Simulation summary

1. orthorhombic Ru2Cl5Br (Amm2, #38): LDA density of states within about 0.2 eV of the Fermi level 0.726 states/eV per atom
2. calcite-type VBO3 (R-3c), spins alternating (0001) planes: PBE volume 9.1 Å³ per atom; vs observed: VBO3 (R-3c): volume 8.64 Å³/atom (diffraction)
3. WMoS3Se (P3m1), +0.8% biaxial strain in the (0001) plane: GW (G0W0@LDA) (remark: doubtful) calculated band gap 1.04 eV
4. GaAlAs2 (P3m1), -0.8% biaxial strain in the (0001) plane: PBE+D3(BJ) volume 22.6 Å³ per atom
5. tetragonal Li2CaTa2O7 (I4/mmm, #139): LAK calculated smallest direct gap 3.423 eV
6. cubic perovskite calcium metastannate (Pm-3m, #221): HSE06 calculated smallest direct gap 4.003 eV
7. orthorhombic Na3RbF4 (Cmmm, #65): HSE06@PBE calculated band gap 7.47 eV
8. TaSnS4, atomically thin sheet, on the lattice of TaSnSe4: PW91 calculated band gap 0.00 eV